Computed values

1. ZrPd (space group Cmcm): PBEsol lattice constant a 3.317 Å, lattice constant b 10.297 Å
2. orthorhombic CsBi$_3$Se$_5$ (space group Pnma): PBE0 lattice constant a 23.064 Å, lattice constant b 4.178 Å, lattice constant c 12.481 Å [experiment: a = 22.74, b = 4.171, c = 12.472 Å (293 K, diffraction, on the paper's own axes)]
3. Heusler LiPd$_2$Ge (space group Fm-3m): r2SCAN0 lattice constant a 5.988 Å [experiment: a = 6.008 Å (Heusler L21, 300 K, powder XRD)]
4. cubic dysprosium monoarsenide (DyAs) (space group Fm-3m): SCAN lattice constant a 5.775 Å [experiment: a = 5.78 Å (NaCl type)]
5. α-SnS (space group Pnma): revPBE+D3 lattice constant a 11.063 Å, lattice constant b 3.986 Å, lattice constant c 4.200 Å [experiment: a = 11.201, b = 3.988, c = 4.332 Å (powder XRD, on the paper's own axes)]
6. otavite (CdCO3) (space group R-3c): PBEsol lattice constant a 4.942 Å, lattice constant c 16.185 Å [experiment: a = 4.93, c = 16.27 Å (G0_2 (calcite type))]
7. kotoite (trimagnesium diborate): r2SCANh lattice constant a 4.488 Å, lattice constant b 5.376 Å, lattice constant c 8.388 Å [experiment: a = 4.497, b = 5.398, c = 8.416 Å (diffraction, on the paper's own axes)]
8. MnP-type palladium monogermanide (space group Pnma): RPBE lattice constant a 5.911 Å, lattice constant b 3.587 Å, lattice constant c 6.412 Å [experiment: a = 5.782, b = 3.481, c = 6.259 Å (on the paper's own axes)]